Simulation summary

## In$_2$BP$_3$O$_{12}$ in P6$_3$/m, no. 176
HSE06+D3 results
formation enthalpy: -2.24 eV atom⁻¹

## K2CuNbS4 in Fddd
r²SCAN results
formation enthalpy: -1.25 eV atom⁻¹

## Tl$_2$CdSnSe$_4$ in I-42m, no. 121
B3LYP results
formation enthalpy: -0.55 eV atom⁻¹

## corundum-type Mg$_4$Nb$_2$O$_9$
BLYP results
formation enthalpy: -2.92 eV atom⁻¹
experiment: formation enthalpy = -4424 kJ/mol, or -3.057 eV/atom (powder, DSC heat of reaction of MgO with Nb2O5)

## orthorhombic palladium monogermanide
GGA-PBEsol results
formation enthalpy: -0.51 eV atom⁻¹

## NaInTe2 in I4/mcm
vdW-DF3-opt2 results
formation enthalpy: -0.56 eV atom⁻¹

## 6H-perovskite Ba$_3$ZnSb$_2$O$_9$
GGA-PBEsol results
formation enthalpy: -2.16 eV atom⁻¹

## D022 titanium trialuminide
HSE results
formation enthalpy: -0.43 eV atom⁻¹
experiment: formation enthalpy = -146.4 kJ/mol (DO22, 298 K)

## La$_3$Ni in Pnma, no. 62
GGA-PBEsol results
formation enthalpy: -0.17 eV atom⁻¹
experiment: formation enthalpy = -52.1 kJ/mol, or -0.135 eV/atom

## L12 FeNi$_3$
B3LYP results
formation enthalpy: -0.20 eV atom⁻¹

## cubic strontium titanium oxide in Pm-3m, no. 221
MS2 results
formation enthalpy: -3.28 eV atom⁻¹
experiment: formation enthalpy = -1653 kJ/mol, or -3.427 eV/atom (perovskite, galvanic cell measurements)

## half-Heusler LuPtBi
LDA results
formation enthalpy: -1.01 eV atom⁻¹

## Fe2MnSi in Fm-3m
GGA-PBE results
formation enthalpy: -0.34 eV atom⁻¹

## Heusler Rh$_2$MnSn
LDA results
formation enthalpy: -0.30 eV atom⁻¹

## rhombohedral perovskite lanthanum aluminum oxide
r2SCAN+D4 results
formation enthalpy: -3.68 eV atom⁻¹
experiment: formation enthalpy = -1801.6 kJ/mol (perovskite, 298 K)

## BGSe (BaGa$_4$Se$_7$) in Pc, no. 7
r²SCAN results
formation enthalpy: -1.04 eV atom⁻¹

## GdScS$_3$ in Pnma, no. 62
PBE+D3 results
formation enthalpy: -2.12 eV atom⁻¹

## KYbW (KYbW$_2$O$_8$) in C2/c, no. 15
vdW-DF3-opt2 results
formation enthalpy: -2.60 eV atom⁻¹

## rock salt lanthanum monoantimonide
r²SCAN results
formation enthalpy: -1.53 eV atom⁻¹
experiment: formation enthalpy = -261.1 kJ/mol (300 K, direct-reaction isoperibol calorimetry)

## C40 NbSi2 in P6222
r²SCAN results
formation enthalpy: -0.53 eV atom⁻¹
experiment: formation enthalpy = -32.1 kcal/mol (298 K)

## Heusler Rh$_2$CuSn in Fm-3m, no. 225
LAK results
formation enthalpy: -0.33 eV atom⁻¹

## CsSbSe$_2$ in P2$_1$/c, no. 14
r2SCAN, corrected for spin-orbit coupling results
formation enthalpy: -0.84 eV atom⁻¹

## alpha-beryllium dichloride
optB86b-vdW results
formation enthalpy: -1.61 eV atom⁻¹
experiment: formation enthalpy = -117.1 kcal/mol (α', direct combustion of elements)

## EuBiW$_2$O$_9$ in Pnma, no. 62
r²SCAN results
formation enthalpy: -2.37 eV atom⁻¹

## neodymium tetraboride (NdB$_4$) in P4/mbm, no. 127
BEEF-vdW results
formation enthalpy: -0.57 eV atom⁻¹
experiment: formation enthalpy = -266 kJ/mol (give or take 0.016, at 298 K)

## KSi$_2$P$_3$ in C2/c, no. 15
SCAN results
formation enthalpy: -0.44 eV atom⁻¹

## garnet-type Co$_3$Al$_2$Si$_3$O$_{12}$
vdW-DF2 results
formation enthalpy: -2.43 eV atom⁻¹

## niobium(V) bromide (NbBr$_5$) in P-1, no. 2
r²SCAN results
formation enthalpy: -1.04 eV atom⁻¹
experiment: NbBr5 (monoclinic): formation enthalpy = -556 kJ/mol (298 K)

## thallous chloride (TlCl) in Pm-3m, no. 221
PET-MAD (a learned potential that was trained on r2SCAN), at its own relaxed structure and not DFT's results
formation enthalpy: -1.20 eV atom⁻¹
experiment: formation enthalpy = -204.1 kJ/mol, or -1.058 eV/atom (298 K)

## Ca$_3$Cr$_2$Si$_3$O$_{12}$ garnet
GGA-PBE results
formation enthalpy: -2.75 eV atom⁻¹
experiment: formation enthalpy = -6034.6 kJ/mol (uvarovite, 298 K)

## Ti$_2$Ag in I4/mmm, no. 139
GGA-PBE results
formation enthalpy: -0.07 eV atom⁻¹
experiment: formation enthalpy = -6.901 kJ/mol (powder, direct synthesis calorimetry)

## cubic double perovskite barium magnesium tungstate
r²SCAN results
formation enthalpy: -3.01 eV atom⁻¹